According to PBEsol, NaGaSi [P6_3/mmc, #194] has an arithmetic mean of the Voigt and Reuss shear moduli of 26.73 GPa, an isotropic Young's modulus in the Voigt–Reuss–Hill (VRH) scheme of 65.01 GPa, an elastic stiffness constant C11 of 147.0 GPa, an elastic stiffness constant C12 of 39.80 GPa and an elastic stiffness constant C13 of 7.27 GPa.

According to PBEsol+D3(BJ), Hg2SiSeS3 [P1] has an average electron effective mass of 0.19 m0.

At the r2SCAN level, V4WRu [P4/mmm, #123] shows a volume per atom of 14 Å^3/atom.

At the PET-MAD-S 1.6 (machine-learned potential) level, CaLa2Zn3 [P4/mmm, #123] shows a volume per atom of 26 Å^3/atom.

According to MACE-MPA-0 (machine-learned potential), HfCoP [P-6m2] has a ΔEf of -1.0 eV atom⁻¹.

According to rVV10, BaMg2PtAu [I4mm] has a calculated electronic band gap of 0.0 eV.

At the PET-OMAD-S (machine-learned potential) level, InAl7N5AsP2 [Pm, #6] (uniaxial strain ε = +2% along [010]) (remark: without LO-TO splitting) shows a highest optical phonon frequency at Γ of 716 cm^-1.

At the AM05 level, HfTiN2 [I4_1/amd, #141] shows a volume per atom of 10 Å^3/atom.

At the BEEF-vdW level, AuGeTe4 [C2/m] (+1.2% biaxial strain in the (010) plane) shows a calculated electronic band gap of 0.0 eV.

At the SevenNet-0 (machine-learned potential) level, LiCd2InS4 [I-42m] shows an arithmetic mean of the Voigt and Reuss shear moduli of 15.57 GPa, an isotropic Young's modulus in the Voigt–Reuss–Hill (VRH) scheme of 41.60 GPa, an elastic stiffness constant C11 of 52.88 GPa, an elastic stiffness constant C12 of 35.30 GPa, an elastic stiffness constant C13 of 37.03 GPa and an elastic stiffness constant C33 of 57.68 GPa.

At the PBEsol level, Au3Cu [Pm-3m, #221] (uniaxial strain ε = -1.5% along [111]) shows a wavenumber of the lowest-lying optical phonon at the Brillouin zone centre (negative if imaginary) of 84.62 cm^-1.

At the LDA level, potassium metaborate [C2/m, #12] (remark: doubtful) shows a reciprocal of the direction-averaged inverse hole effective mass of 2.957 m0.

At the PBEsol level, RuBiSe [P2_1/c, #14] (remark: without LO-TO splitting) shows a highest optical phonon frequency at Γ of 281 cm^-1.

At the PBEsol+D3(BJ) level, HgZn3SeTe3 [R3m, #160] (under 3 GPa) (remark: without LO-TO splitting) shows a highest optical phonon frequency at Γ of 250 cm^-1.

According to PET-MAD-S 1.6 (machine-learned potential), CuAgSn [R-3m] has a bulk modulus B of 79 GPa.

At the r2SCAN level, ScPd2Au [P4/mmm, #123] (remark: without LO-TO splitting) shows a highest optical phonon frequency at Γ of 205 cm^-1.

At the PBEsol level, AlPS4 [I-4] shows an average electron effective mass of 0.71 m0.

At the PBEsol level, NaAgGa2S2Te2 [C2, #5] (at the lattice parameters of NaAgAl2S2Te2) (remark: without LO-TO splitting) shows a highest optical phonon frequency at Γ of 340 cm^-1.

According to r²SCAN+D3(BJ), Ca2VI6 [P-31m, #162] has a ΔEf of -1.8 eV atom⁻¹.

At the PET-MAD-S 1.6 (machine-learned potential) level, Ga4N3As [P3m1] (-1.5% uniaxial strain along [1-100]) shows an energy relative to the unstrained structure of 1.478 meV atom⁻¹ and a uniaxial normal stress (compression negative) of -2.344 GPa.

At the r2SCAN level, ZnHg4SSeTe3 [Cm] shows a ΔEf of -0.3 eV atom⁻¹.

At the r²SCAN+SOC level, SnGePAs [R3m, #160] shows a volume per atom of 25 Å^3/atom.

When Cd0.5Zn0.5Te (alloy, F-43m) is measured, the thermal conductivity is 2.473 W/(m K) (295 K, photopyroelectric diffusivity and effusivity). According to r2SCAN, ZnCdTe2 [P-4m2] (4 + 4 superlattice) has a directionally averaged lattice thermal conductivity κL at 300 K of 4.314 W/(m·K), an in-plane (⊥ c) lattice thermal conductivity at 300 K of 4.854 W/(m·K), a c-axis lattice thermal conductivity at 300 K of 3.235 W/(m·K) and a κl,avg (300 K, no isotope scattering) of 4.406 W/(m·K).

At the vdW-DF-cx level, K2Na2SSe [P4mm] shows a volume per atom of 28 Å^3/atom.